{"formula": "CuAl2Se3Cl", "sg": "Cm", "xc": "r2SCAN", "formation energy [eV per atom]": -0.98}
{"formula": "P4Se3", "sg": "Pnma", "xc": "HSE06+D3(BJ)", "formation energy [eV per atom]": -0.01}
{"formula": "Hg4SnPb3S4", "sg": "P3m1", "xc": "r2SCAN", "formation energy [eV per atom]": -0.31}
{"formula": "LaRhBiO6", "sg": "P312", "xc": "r2SCAN", "formation energy [eV per atom]": -1.72}
{"formula": "Ta2MoCo", "sg": "P4/mmm", "xc": "PBEsol", "formation energy [eV per atom]": -0.15}
{"formula": "Zr2PdAu3Al2", "sg": "P3m1", "xc": "r2SCAN", "formation energy [eV per atom]": -0.69}
{"formula": "Ti4CuGaN2", "sg": "P-6m2", "xc": "optPBE-vdW", "formation energy [eV per atom]": -1.11}
{"formula": "TiPd5Sb", "sg": "P4/mmm", "xc": "PET-OMat-S (machine-learned potential)", "formation energy [eV per atom]": -0.55}
{"formula": "LiGeSb", "sg": "P63mc", "xc": "r2SCAN", "formation energy [eV per atom]": -0.21}
{"formula": "Mg2ScIn", "sg": "P4/mmm", "xc": "PBEsol", "formation energy [eV per atom]": -0.28}
{"formula": "Pb3Si2C3", "sg": "Fmm2", "xc": "BEEF-vdW", "formation energy [eV per atom]": 0.75}
{"formula": "SnSi6C7", "sg": "I-4m2", "xc": "PET-OMAD-S (machine-learned potential)", "formation energy [eV per atom]": -0.07}
{"formula": "IrNiCu2", "sg": "P4mm", "xc": "PBEsol", "formation energy [eV per atom]": 0.08}
{"formula": "Hf2CoPdGe2", "sg": "P3m1", "xc": "LDA", "formation energy [eV per atom]": -0.77}
{"formula": "ZnSc2ZrN4", "sg": "I-4", "xc": "HSE06", "formation energy [eV per atom]": -1.34}
{"formula": "LiAgIn2Te4", "sg": "I-4", "xc": "MS2", "remark": "doubtful: it includes the strain energy of another functional's geometry", "formation energy [eV per atom]": -0.44}
{"formula": "ordered Cd0.25Zn0.75S", "sg": "Amm2", "xc": "r2SCAN", "formation energy [eV per atom]": -0.89}
{"formula": "LaCN2F", "sg": "Cmcm", "xc": "SCAN", "remark": "doubtful: it includes the strain energy of another functional's geometry", "formation energy [eV per atom]": -1.97}
{"formula": "Au3NbSeS2Te", "sg": "Cm", "xc": "PET-OMat-S+D3(BJ) (machine-learned potential)", "formation energy [eV per atom]": -0.25}
{"formula": "marcasite-type OsSb2", "lab value": "formation enthalpy = -22.2 kJ/mol (powder, high-temperature direct synthesis calorimetry)", "xc": "SevenNet-l3i5 (machine-learned potential)", "formation energy [eV per atom]": -0.02}
{"formula": "Na2MgI4", "sg": "I4/mmm", "xc": "PBEsol", "formation energy [eV per atom]": -1.20}
{"formula": "ordered Al0.25Ga0.75S", "sg": "C2", "xc": "LDA", "formation energy [eV per atom]": -0.72}
{"formula": "BaZrSb2O8", "sg": "P-3m1", "xc": "PBEsol+D3(BJ)", "formation energy [eV per atom]": -2.05}
{"formula": "IrCoNi2Si2", "sg": "P4mm", "xc": "SevenNet-l3i5 (machine-learned potential)", "formation energy [eV per atom]": -0.53}